MPB, on r2SCAN with the gap of HSE06 predicts that monoclinic bismuth niobium oxide (BiNbO4) [C2/c, no. 15] has a minimum pitch between two waveguides at 450 nm of 480 nm. the bands' velocities (r2SCAN, with PBEsol's spin-orbit correction) gives tetragonal yttrium thorium nitride (YThN2) [I41/amd, no. 141] (spin-orbit: if heavy) a r2SCAN plasma frequency of 5.62 eV. strained cells' levels (r2SCAN, without spin-orbit coupling) gives tetragonal thallium indium gallium telluride (Tl2InGaTe4) [P4/nbm, no. 125] (temperature: 600, bands: hse06, carriers: electrons, doping: 19) a CBM deformation potential E_def of 1.5 eV. r2SCAN+rVV10 predicts that Li2CaYPd2PbBi [P-4m2] has a V/N of 19.9 A^3/atom. r²SCAN gives rhombohedral Cu6Cd3Sb4Se12 [R3, no. 146] a V/N of 25.0 A^3/atom. Meep, on r2SCAN with the gap of HSE06 predicts that rhombohedral SbSiSe3 [R-3, no. 148] has a WGP extinction ratio at 365 nm of 52.5 dB and a TM transmittance of the wire-grid polarizer at 365 nm of 57 %. r2SCAN, for the best-conducting or the mean polarisation predicts that La4O3N [Pm-3m] has a lowest plasmon energy (best-conducting or mean polarization) of 2.56 eV. r²SCAN gives trigonal Ba-Ni-Cu compound Ba2Ni2Cu [P-3m1, no. 164] a ΔHf of -0.02 eV atom⁻¹. r2SCAN+rVV10 gives Cd2Se3S [Pc] a magnetic moment of 0.00 μB per atom. r²SCAN gives tetragonal ScTi4C4O [I4/m, no. 87] (spin-orbit: if heavy) a lowest principal value of ρe-ph at 300 K from r2SCAN with any correction for spin-orbit interaction of 11.79 μΩ-cm, a r2SCAN electrical resistivity anisotropy ratio (max/min, including any SOC correction) of 1.72, an electrical resistivity due to phonon scattering at 77 K in the Ziman approximation, using r2SCAN with any correction for spin-orbit interaction of 0.67 μΩ-cm, a temperature coefficient of resistivity (TCR) due to electron-phonon scattering at 300 K of 0.529 % per K, a τ_Drude (300 K, r2SCAN, SOC-corrected where applicable) of 19.4 fs and an ωp (r2SCAN + SOC correction, if any) of 3.92 eV. Boltzmann equation in r2SCAN predicts that tetragonal barium cobalt nitride (Ba5Co2N4) [P4/ncc, no. 130] (temperature: 300) (remark: without scattering by spins) has a direction-averaged lattice contribution to the thermal conductivity at 300 K from Boltzmann transport theory at the r2SCAN level of 1.10 W/m-K, a lowest directional κL at 300 K (r2SCAN, phonon BTE) of 1.06 W/m-K and a κL anisotropy (max/min) at 300 K from the r²SCAN phonon BTE of 1.11. Boltzmann equation in PET-MAD, on a structure that the potential relaxed and DFT didn't predicts that delafossite CuRhO2 [R-3m] (temperature: 300) has a mean lattice thermal conductivity κL at 300 K (BTE, machine learning potential) of 53.91 W/m-K, a lattice thermal conductivity along the most conductive direction at 300 K from the Boltzmann transport equation with a machine-learned potential of 55.21 W/m-K, a smallest principal value of the MLIP-based BTE lattice thermal conductivity tensor at 300 K of 53.26 W/m-K, an anisotropy factor κ_lat(max)/κ_lat(min) at T = 300 K from the BTE with MLIP force constants of 1.04, an average isotopically pure lattice thermal conductivity at 300 K (BTE, machine-learning potential) of 55.22 W/m-K and an average phonon linewidth-to-frequency ratio at 300 K from the Boltzmann transport equation with a machine-learned interatomic potential of 3.08 %. r²SCAN gives rutile WO2 [P42/mnm, no. 136] a V/N of 11.0 A^3/atom. When WO2 (P21/c) is measured, the volume is 11.09 Å³/atom (diffraction). r²SCAN predicts that triclinic KNa4Ca4(AsO4)4F [P1, no. 1] has a bulk elastic modulus of 69 GPa. HSE06 gives pyrite-type ZnS2 a V/N of 17.7 A^3/atom. PBEsol predicts that trigonal Mg3Zr9C2N10 [P-3m1, no. 164] has a magnetic moment of 0.00 μB per atom.